BaZrN2 (space group No. 129), +3% uniaxial strain along [001]
functional: r2SCAN+rVV10
volume: 18.4 Å³/atom

C6H5N3OSe (space group No. 4), at 6 GPa
functional: rVV10
volume: 8.8 Å³/atom

InGa3PSb3 (space group Amm2), +3% biaxial strain in the (100) plane
functional: rSCAN
volume: 29.3 Å³/atom

La2CoPtO6 (space group No. 14), spins alternating (001) planes
functional: PBEsol
volume: 12.3 Å³/atom

Cr5B3 (space group I4/mcm), -1.5% biaxial strain in the (001) plane
functional: PET-MAD-S 1.6 (machine-learned potential)
volume: 8.8 Å³/atom
measured: unstrained Cr5B3 (I4/mcm): volume 9.91 Å³/atom (diffraction)

C4H10Se (space group No. 4), at 3 GPa
functional: r2SCAN+D3(BJ)
volume: 7.7 Å³/atom

Ba3Al2In4 (space group C2/m)
functional: r2SCAN
volume: 32.5 Å³/atom

WCo4NiSi9 (space group No. 160)
functional: r2SCAN
volume: 12.9 Å³/atom

Ga2S2Te (space group R-3m)
functional: r2SCAN+D3(BJ)
volume: 21.4 Å³/atom

IrSi (iridium monosilicide) (space group No. 14), +2.4% biaxial strain in the (001) plane
functional: BEEF-vdW
volume: 14.4 Å³/atom
measured: unstrained IrSi (Pnma): volume 13.99 Å³/atom (diffraction)

titanite-type CaGe2O5 (space group C2/c), +2.4% biaxial strain in the (100) plane
functional: PET-OMat-S+D3(BJ) (machine-learned potential)
volume: 12.0 Å³/atom
measured: unstrained CaGe2O5 (P1): volume 11.28 Å³/atom (diffraction)

HgSb2SeSCl2 (space group Cm)
functional: PBEsol
volume: 26.8 Å³/atom